Calculations on γ-Ti₃O₅ with r²SCAN+U yield a computed minimum direct band gap of 0.10 eV. Experiment gives Ti3O5 (C2/m) a band gap of 0.3 eV (single crystal, 295 K, onset of optical conductivity from polarized reflectivity).

Calculations on Se on Te's site in Ga2Te5 [I4/m] (site 8h at 0.19 0.33 0, in the growth that favours it most) with r²SCAN+rVV10 with HSE06 band edges yield a formation energy with the Fermi level at midgap of 0.16 eV.

With HSE06 hybrid DFT, we obtain for ZrNI [Pmmn, #59] a computed band gap energy Eg of the free-standing monolayer of 2.30 eV.

Calculations on V_O in CNAS (NbAl₃Ca₃Si₂O₁₄) (Wyckoff position 2d (1/3, 2/3, 0.78)) with DD-RSH-CAM (remark: further charges may be stable) yield a transition level (2+/0) above Ev of 5.39 eV and a transition level (2+/0) below Ec of 2.28 eV.

Calculations on the (10-10) surface of Ba3Fe2WO9 [P63mc] (ending in BaO (out of Ba2FeWO2) over 2 O, BaFeWO (out of Ba2FeWO2) and 4 O, from the bulk band edges) with HSE06 hybrid DFT yield an electron affinity (EA) of 1.64 eV.

With r²SCAN+rVV10, we obtain for the (001) surface plane of C₁₈H₂₀N₄NiO₆ [P-1, #2] (top layer H, then H, C, H, N, 2 C, CH, 2 C and N, from the bulk band edges) an ionization energy of 3.33 eV.

Calculations on V_Se in Cd₅TeSe₄ [P3m1, #156] (Wyckoff position 1a at (0, 0, 0.12), chemical potentials most favourable to the defect) with r²SCAN+rVV10 with HSE06 band edges (remark: further charges may be stable) yield a formation energy at the VBM for charge state +2 of 0.95 eV, a formation energy at the VBM for charge state +1 of 1.63 eV and a formation energy at the VBM for charge state 0 of 1.33 eV.

With r2SCAN meta-GGA, we obtain for ZrCa₄N₄ [P-1, #2] a V/N of 17.0 Å³/atom.

Calculations on Ho_Ca in Al₂CaSr₅O₈F₂ [Fmm2, #42] (at the allowed chemical potentials that minimize its formation energy) with r²SCAN with HSE06 band edges (remark: further charges may be stable) yield a formation energy at the VBM for charge state +1 of -3.32 eV, a formation energy at the VBM for charge state 0 of 1.72 eV and a formation energy at the VBM for charge state -1 of 8.12 eV.

Calculations on N_Se in CuP₂Se [Pbca, #61] (at the allowed chemical potentials that minimize its formation energy) with r²SCAN+rVV10 with HSE06 band edges yield a formation energy at the VBM for charge state 0 of 2.83 eV and a formation energy at the VBM for charge state -1 of 3.57 eV.

Calculations on Mg vacancy in BaCaMgSbP [Cmc21] (in the growth that favours it most) with r²SCAN+rVV10 with HSE06 band edges (remark: further charges may be stable) yield a formation energy at the VBM for charge state +4 of 2.42 eV, a formation energy at the VBM for charge state +3 of 2.33 eV, a formation energy at the VBM for charge state +2 of 2.40 eV, a formation energy at the VBM for charge state +1 of 2.95 eV and a formation energy at the VBM for charge state -2 of 3.05 eV.

Calculations on the (110) surface of ZnSiAsP [I212121] (ending in ZnSiP2 over ZnSiAs2, from the bulk band edges) with HSE06 hybrid DFT yield an ionization energy of 5.65 eV.

Calculations on In₂Cu₂TeS₃ [C2, #5] with r²SCAN with HSE06 band edges yield a p-type doping limit above the VBM of -0.10 eV and an n-type doping limit below the CBM of -0.13 eV.

Calculations on the (10-10) surface of NiRh3Ga2 [P-3m1] (ending in half a plane of NiRh over RhGa) with r2SCAN meta-GGA yield a m_loc of the uppermost Ni sites of 1.05 Bohr magnetons and a m_loc of the uppermost Rh sites of 0.38 Bohr magnetons.

Calculations on Mg_Ga in hexagonal Ga₂S₃ (6a (0.01, 0.33, 0)) with DD-RSH-CAM (remark: further charges may be stable) yield a transition level (+/−) above Ev of 1.01 eV and a transition level (+/−) below Ec of 2.50 eV.

With r2SCAN meta-GGA, we obtain for the (100) surface plane of PdNbSi [Pnma, #62] (top layer Nb, then Pd) an isotropic surface stress f (tensile positive) of -1.2 N/m.